Computed values

NiAs-type CoS [P63/mmc] by DFT-r2SCAN => mean atomic volume 12.3 Å³/atom; vs experiment: volume 12.66 Å³/atom (diffraction)